HSE06 gives orthorhombic CaO3V (space group Pnma, orthorhombic) a largest local moment of 0.75 μB, a net magnetization of 0.00 T and a min(E_non-FM) − E_FM of -6 meV per magnetic atom.

r²SCAN predicts that CoGeAs (space group P21/c) (remark: the magnetic order is undecided) has a largest local moment of 0.48 μB, a net magnetization of 0.00 T, an absolute value of the spin polarization at E_F of 0.00 % and a min(E_non-FM) − E_FM of -1 meV per magnetic atom.

r²SCAN gives CuNi2O4 (space group C2/m) a largest local moment of 0.92 μB, a net magnetization of 0.17 T and an absolute value of the spin polarization at E_F of 100 %.

r²SCAN gives As4Cu12S13 (space group I-43m, cubic) (remark: the magnetic order is undecided) a largest local moment of 0.14 μB, a net magnetization of 0.04 T, an absolute value of the spin polarization at E_F of 54 % and a min(E_non-FM) − E_FM of 4 meV per magnetic atom.

r²SCAN gives Fe7Ga (space group I4/mmm) a largest local moment of 2.71 μB, a net magnetization of 2.18 T, an absolute value of the spin polarization at E_F of 35 % and a min(E_non-FM) − E_FM of 82 meV per magnetic atom.

r²SCAN+U gives ilmenite-type nickel(II) titanate a largest local moment of 1.69 μB, a net magnetization of 0.00 T and a min(E_non-FM) − E_FM of -2 meV per magnetic atom. As measured, it has an ordered moment of 2.2 μB (trigonal, for Ni, 4.2 K) and a saturation moment per atom of 0.446 μB (in a saturating field, 1.5 K, pulsed-field magnetisation).

r²SCAN gives CoN32Si15 (space group R-3, rhombohedral) (remark: the magnetic order is undecided) a largest local moment of 0.78 μB, a net magnetization of 0.03 T and a min(E_non-FM) − E_FM of 0.0 meV per magnetic atom.

r²SCAN predicts that B2Fe5Y (space group Immm, orthorhombic) has a largest local moment of 2.36 μB, a net magnetization of 1.31 T, an absolute value of the spin polarization at E_F of 6 % and a min(E_non-FM) − E_FM of 131 meV per magnetic atom.

r²SCAN+rVV10 gives Ni2MnTe3 (space group P21/m) (remark: the magnetic order is undecided) a largest local moment of 3.79 μB, a net magnetization of 0.22 T, an absolute value of the spin polarization at E_F of 34 % and a min(E_non-FM) − E_FM of 0.0 meV per magnetic atom.

r²SCAN gives Gd4O12Zr3 (space group P-1, triclinic) (remark: the magnetic order is undecided) a largest local moment of 6.84 μB, a net magnetization of 0.00 T and a min(E_non-FM) − E_FM of -3 meV per magnetic atom.

r²SCAN+rVV10 gives Ir2Te2V (space group Pbam, orthorhombic) a largest local moment of 1.32 μB, a net magnetization of 0.00 T, an absolute value of the spin polarization at E_F of 0.00 % and a min(E_non-FM) − E_FM of -20 meV per magnetic atom.

r²SCAN+U predicts that HfO9V3 (space group P21/c, monoclinic) (remark: the magnetic order is undecided) has a largest local moment of 0.69 μB, a net magnetization of 0.07 T and a min(E_non-FM) − E_FM of 0.0 meV per magnetic atom.

r²SCAN predicts that Cr12Rh17 (space group I-43m, cubic) has a largest local moment of 2.33 μB, a net magnetization of 0.00 T, an absolute value of the spin polarization at E_F of 0.00 % and a min(E_non-FM) − E_FM of -189 meV per magnetic atom.

r²SCAN gives Bi15HfS48Sc16 (space group R3, rhombohedral) (remark: the magnetic order is undecided) a largest local moment of 0.19 μB, a net magnetization of 0.01 T and a min(E_non-FM) − E_FM of 0.0 meV per magnetic atom.

r²SCAN gives Al8Ca3O16Rh (space group Cm, monoclinic) (remark: the magnetic order is undecided) a largest local moment of 2.16 μB, a net magnetization of 0.12 T and a min(E_non-FM) − E_FM of 1 meV per magnetic atom.

r²SCAN predicts that Al2Dy5In (space group I4/mcm, tetragonal) (remark: 4f moments left out; the magnetic order is undecided) has a largest local moment of 0.08 μB, a net magnetization of 0.05 T and an absolute value of the spin polarization at E_F of 2 %.

r²SCAN+D4 gives MoS2Se2Ta (space group P-6m2, hexagonal) (remark: the magnetic order is undecided) a largest local moment of 0.30 μB, a net magnetization of 0.06 T, an absolute value of the spin polarization at E_F of 51 % and a min(E_non-FM) − E_FM of 0.0 meV per magnetic atom.

r²SCAN+U predicts that Ca5DyFeTi5Si6O30 (space group P1) (remark: 4f moments left out; the magnetic order is undecided) has a largest local moment of 3.94 μB, a net magnetization of 0.11 T and a min(E_non-FM) − E_FM of 0.0 meV per magnetic atom.

r²SCANh gives nickel(II) oxide (NiO) (space group Fm-3m, cubic) a largest local moment of 1.65 μB, a net magnetization of 0.00 T and a min(E_non-FM) − E_FM of -122 meV per magnetic atom. In the lab, NiO (Fm-3m) shows an ordered moment of 1.77 μB (for Ni).

r²SCAN predicts that Ba5BeIr4O18 (space group P1) has a largest local moment of 0.95 μB, a net magnetization of 0.05 T and a min(E_non-FM) − E_FM of -41.3 meV per magnetic atom.

r²SCAN gives CoFe6In (space group P4/mmm, tetragonal) a largest local moment of 2.88 μB, a net magnetization of 2.05 T, an absolute value of the spin polarization at E_F of 11 % and a min(E_non-FM) − E_FM of 96 meV per magnetic atom.

r²SCAN predicts that FeSiTi (space group Pnma, orthorhombic) has a largest local moment of 2.21 μB, a net magnetization of 0.58 T, an absolute value of the spin polarization at E_F of 48 % and a min(E_non-FM) − E_FM of 23 meV per magnetic atom.

r²SCAN gives Cu4FePd15 (space group P4/mmm, tetragonal) a largest local moment of 3.57 μB, a net magnetization of 0.00 T, an absolute value of the spin polarization at E_F of 0.00 % and a min(E_non-FM) − E_FM of -6 meV per magnetic atom.

r²SCAN+rVV10 predicts that Ce3CuSi2 (space group Pnma, orthorhombic) (remark: the magnetic order is undecided) has a largest local moment of 0.80 μB, a net magnetization of 0.14 T, an absolute value of the spin polarization at E_F of 49 % and a min(E_non-FM) − E_FM of 0.0 meV per magnetic atom.

r²SCAN+U+rVV10 gives hexavanadium tridecaoxide (V6O13) (space group C2/m, monoclinic) (remark: the magnetic order is undecided) a largest local moment of 0.79 μB, a net magnetization of 0.22 T, an absolute value of the spin polarization at E_F of 100 % and a min(E_non-FM) − E_FM of 1 meV per magnetic atom.

r²SCAN+U predicts that SmTiO3 (space group Pnma) (remark: 4f moments left out) has a largest local moment of 0.68 μB, a net magnetization of 0.19 T and a min(E_non-FM) − E_FM of 4 meV per magnetic atom.

r²SCAN predicts that Fe53Mn (space group R32, rhombohedral) (remark: the magnetic order is undecided) has a largest local moment of 3.74 μB, a net magnetization of 2.65 T, an absolute value of the spin polarization at E_F of 65 % and a min(E_non-FM) − E_FM of 2 meV per magnetic atom.

r²SCAN+U gives Ca5Co3Si4O16 (space group P-1) (remark: the magnetic order is undecided) a largest local moment of 2.64 μB, a net magnetization of 0.30 T and a min(E_non-FM) − E_FM of -1 meV per magnetic atom.

HSEsol gives Bi7Cu16O32Ta (space group C2, monoclinic) (remark: the magnetic order is undecided) a largest local moment of 0.70 μB and a net magnetization of 0.00 T.

r²SCAN predicts that Ba2Cu2Ga (space group R-3m) (remark: the magnetic order is undecided) has a largest local moment of 0.02 μB, a net magnetization of 0.03 T and an absolute value of the spin polarization at E_F of 8 %.

r²SCAN gives B2MnW (space group Amm2, orthorhombic) a largest local moment of 2.60 μB, a net magnetization of 0.00 T, an absolute value of the spin polarization at E_F of 0.00 % and a min(E_non-FM) − E_FM of -53 meV per magnetic atom.

r²SCAN+rVV10 predicts that B3C16N16NiZn2 (space group P3m1, trigonal) has a largest local moment of 1.59 μB, a net magnetization of 0.00 T and a min(E_non-FM) − E_FM of -2 meV per magnetic atom.